DFT results

PBEsol gives rock-salt cobalt monohydride an electronic density of states near the Fermi level (within about 0.2 eV) of 0.601 states/eV per atom, an average v$_{F}$ of 3.673 10⁵ m/s, a degree of spin polarisation around E$_{F}$ of -56.35 %, a Voigt–Reuss–Hill shear modulus of 129.9 GPa, a Young's modulus E in the Hill approximation of 329.7 GPa and a stiffness matrix element C11 of 407.5 GPa.
revTPSS predicts that Ti$_{2}$NiSi [I-4m2] (lattice parameters set to Mn$_{2}$NiSi values) has an electronic density of states near the Fermi level (within about 0.2 eV) of 0.679 states/eV per atom, an average v$_{F}$ of 2.357 10⁵ m/s and a maximum site-projected spin moment of 0.000 μB.
PBEsol gives TiF [F-43m] (at 10 GPa) an electronic density of states near the Fermi level (within about 0.2 eV) of 1.305 states/eV per atom and an average v$_{F}$ of 2.302 10⁵ m/s.
RPBE gives TiSi$_{2}$NbC$_{4}$ [P3m1] (biaxially strained by -2.4% in the (0001) plane) an electronic density of states near the Fermi level (within about 0.2 eV) of 0.322 states/eV per atom.
LDA gives GaSb$_{2}$P$_{2}$As [P3m1] an electronic density of states near the Fermi level (within about 0.2 eV) of 0.256 states/eV per atom.
LDA predicts that dilithium cuprate [C2/c] (under uniaxial strain of -1.5% in the [100] direction) (remark: doubtful) has an electronic density of states near the Fermi level (within about 0.2 eV) of 0.572 states/eV per atom and a uniaxial normal stress (compression negative) of -1.844 GPa.
PBEsol gives Ir2GeSi [P21/m] an electronic density of states near the Fermi level (within about 0.2 eV) of 0.509 states/eV per atom.
r²SCAN gives diindium monoxide [Pn-3m] an electronic density of states near the Fermi level (within about 0.2 eV) of 0.442 states/eV per atom.
PBE predicts that ordered Hf$_{0.5}$Ti$_{0.5}$N [P-6m2] (biaxially strained by -1% in the (10-10) plane) has an electronic density of states near the Fermi level (within about 0.2 eV) of 0.601 states/eV per atom, a degree of spin polarisation around E$_{F}$ of 15.11 % and a maximum site-projected spin moment of 0.450 μB.
PBEsol predicts that Hg2STe [R3m] has an electronic density of states near the Fermi level (within about 0.2 eV) of 0.085 states/eV per atom.
PBE predicts that Nb$_{2}$Zr$_{2}$N$_{3}$ [I4/mmm] (under uniaxial strain of +3.6% in the [110] direction) has an electronic density of states near the Fermi level (within about 0.2 eV) of 0.468 states/eV per atom, a strain energy per atom of 14.84 meV per atom and a uniaxial normal stress (compression negative) of 10.33 GPa.
r²SCAN gives ThTc$_{2}$Si$_{2}$ [I4/mmm] (under biaxial strain of +1.6% in the (001) plane, other dimensions fixed) an electronic density of states near the Fermi level (within about 0.2 eV) of 0.776 states/eV per atom and a direction-averaged in-plane stress σ$_{ip}$ (positive for tension) of 5.480 GPa.
WC gives ordered W$_{0.75}$Mo$_{0.25}$ [P2/m] (+1.5% [100] uniaxial strain, lateral dimensions fixed) an electronic density of states near the Fermi level (within about 0.2 eV) of 0.498 states/eV per atom.
PBEsol predicts that Fe$_{3}$PtSeTe$_{3}$ [P3m1] (remark: doubtful) has an electronic density of states near the Fermi level (within about 0.2 eV) of 0.975 states/eV per atom, a degree of spin polarisation around E$_{F}$ of -25.25 % and a maximum site-projected spin moment of 1.758 μB.
PBE predicts that BaCaFeNbO6 [F-43m] has an electronic density of states near the Fermi level (within about 0.2 eV) of 0.123 states/eV per atom and a degree of spin polarisation around E$_{F}$ of 5.09 %.
PBEsol predicts that SbB$_{3}$N$_{4}$ [Pmm2] has an electronic density of states near the Fermi level (within about 0.2 eV) of 0.217 states/eV per atom.
LDA gives Au$_{2}$PdSn [Fm-3m] an electronic density of states near the Fermi level (within about 0.2 eV) of 0.454 states/eV per atom and an average v$_{F}$ of 7.687 10⁵ m/s.
PBE predicts that PbSnZnS$_{3}$ [I4mm] (remark: doubtful) has an electronic density of states near the Fermi level (within about 0.2 eV) of 0.054 states/eV per atom.
PBE gives hafnium(IV) carbide [Fm-3m] (lattice parameters set to NbC values) an electronic density of states near the Fermi level (within about 0.2 eV) of 0.137 states/eV per atom, a Voigt–Reuss–Hill shear modulus of 229.2 GPa, a Young's modulus E in the Hill approximation of 562.1 GPa, a stiffness matrix element C11 of 736.5 GPa, a stiffness matrix element C12 of 144.4 GPa and a stiffness matrix element C44 of 193.1 GPa. Measurements on unstrained HfC (B1 NaCl, Fm-3m) find a C12 of 114 GPa (298 K) and a C44 of 180 GPa (298 K). Measurements on unstrained HfC (Fm-3m) find a shear modulus of 193 GPa (polycrystal, 298 K, C/Hf 0.967, adjusted to zero porosity), a Young's modulus of 430 GPa and a C11 of 500 GPa.
PBE predicts that Y$_{2}$Re$_{4}$SiGeC$_{2}$ [Amm2] (biaxially strained by +1.6% in the (001) plane) has an electronic density of states near the Fermi level (within about 0.2 eV) of 0.478 states/eV per atom.
PBEsol predicts that LaPt$_{2}$Si [R-3m] (under uniaxial strain of +2% in the [11-20] direction) has an electronic density of states near the Fermi level (within about 0.2 eV) of 0.442 states/eV per atom, an average v$_{F}$ of 6.335 10⁵ m/s, a strain energy per atom of 3.189 meV per atom and a uniaxial normal stress (compression negative) of 2.597 GPa.
PBE predicts that Li$_{6}$CS [P-6m2] has an electronic density of states near the Fermi level (within about 0.2 eV) of 0.101 states/eV per atom.
r²SCAN gives AgIn [P-6m2] (under uniaxial strain of +2.25% in the [11-20] direction) an electronic density of states near the Fermi level (within about 0.2 eV) of 0.279 states/eV per atom, an average v$_{F}$ of 11.55 10⁵ m/s, a strain energy per atom of 2.274 meV per atom and a uniaxial normal stress (compression negative) of 0.534 GPa.
PBEsol gives Co$_{5}$Cu$_{3}$ [Fmm2] (biaxially strained by -1.5% in the (010) plane) an electronic density of states near the Fermi level (within about 0.2 eV) of 0.964 states/eV per atom, a degree of spin polarisation around E$_{F}$ of -66.63 %, a maximum site-projected spin moment of 1.557 μB and a direction-averaged in-plane stress σ$_{ip}$ (positive for tension) of -6.684 GPa.
LDA predicts that AlB$_{3}$Sb$_{2}$P$_{2}$ [Pmm2] has an electronic density of states near the Fermi level (within about 0.2 eV) of 0.184 states/eV per atom.
LDA predicts that NbWSi$_{4}$ [C2/m] has an electronic density of states near the Fermi level (within about 0.2 eV) of 0.255 states/eV per atom.
PBEsol gives ordered Sn$_{0.625}$Si$_{0.375}$ [R3m] an electronic density of states near the Fermi level (within about 0.2 eV) of 0.065 states/eV per atom.
vdW-DF-cx predicts that TlNbSe$_{2}$Te$_{2}$ [P-6m2] has an electronic density of states near the Fermi level (within about 0.2 eV) of 1.108 states/eV per atom.
LDA+SOC gives zinc-blende Sn$_{0.5}$Ge$_{0.5}$ (remark: doubtful) an electronic density of states near the Fermi level (within about 0.2 eV) of 0.056 states/eV per atom.
optB88-vdW gives TiMoSi$_{2}$ [Pmm2] (biaxially strained by +0.75% in the (001) plane) an electronic density of states near the Fermi level (within about 0.2 eV) of 0.468 states/eV per atom and an average v$_{F}$ of 5.233 10⁵ m/s.
r²SCAN predicts that CsCl-type LuCd [Pm-3m] has an electronic density of states near the Fermi level (within about 0.2 eV) of 0.648 states/eV per atom and an average v$_{F}$ of 5.822 10⁵ m/s.
PBE predicts that ordered W$_{0.5}$Mo$_{0.5}$Si$_{2}$ [Cmmm] (biaxially strained by +1.5% in the (100) plane) has an electronic density of states near the Fermi level (within about 0.2 eV) of 0.089 states/eV per atom.